1. rock-salt indium arsenide: v2-sregTM theoretical Eg 0.0 eV; vs measured: InAs (F-43m): band gap = 0.36 eV
2. HfSe2BrCl in P1: rVV10 formation energy from the elements -1.3 eV/atom
3. InCu3Ba in I4mm, #107, on the lattice of BaAg3In: PBEsol (remark: without LO-TO splitting) highest-frequency Γ mode without LO–TO splitting 131 1/cm
4. AuPd3 in Cmmm, #65: r2SCAN electron-phonon resistivity at 300 K 10 μΩ cm
5. MgPbSrO2ICl in Cm, #8: PBEsol mean atomic volume 23 Å³ per atom
6. Na2N3I in P4/mbm, #127: r2SCAN CBM effective mass 0.56 mₑ
7. HgIn2PbBr4 in C2/m: r2SCAN hole effective mass (harmonic mean over directions) 0.633 mₑ
8. Sc4As3S in Cmmm, #65: MS-PBEl (remark: doubtful: it includes the strain energy of another functional's geometry) formation energy from the elements -1.6 eV/atom
9. PbTlBr3 in R3c, #161: SevenNet-l3i5 (machine-learned potential) bulk modulus K 18 GPa
10. HgPb5Se3Te3 in P3m1, #156: PBEsol0 (remark: without LO-TO splitting) highest-frequency Γ mode without LO–TO splitting 146 1/cm
11. ThTl2F6 in P-62m: PBEsol bulk modulus K 52 GPa
12. BaMgPt2In in I-4m2: r2SCAN formation energy from the elements -0.8 eV/atom
13. Ga2Ti6O in Fm-3m, #225: PBEsol formation energy from the elements -1.0 eV/atom
14. IrRuCu2Al4 in P3m1: PET-OMat-S (machine-learned potential) C44 45.51 GPa, Poisson's ratio (Hill) 0.364, longitudinal acoustic velocity (polycrystalline average) 5.189 km s⁻¹, polycrystalline shear wave velocity 2.400 km s⁻¹, ΘD (elastic) 328.4 K
15. InTlCa2Br5Cl in P1, #1: r2SCAN theoretical smallest direct gap 3.867 eV
16. Zn4Au2Rh in I4/mmm, #139: LAK density of states within about 0.2 eV of the Fermi energy 0.281 states/eV per atom